Calculated properties

In experiments on unstrained CeS (Fm-3m), the ordered moment is 0.57 μB (for Ce). We ran PBE on B1 CeS (on the lattice of LaS) and found that its average Fermi velocity is 0.996 10⁵ m/s and its max. atomic spin moment m_s is 0.808 Bohr magnetons.
We ran PBEsol on Ta₂Se₈I [I422] (+1.6% biaxial strain in the (001) plane) and found that its volume is 27.1 A^3/atom.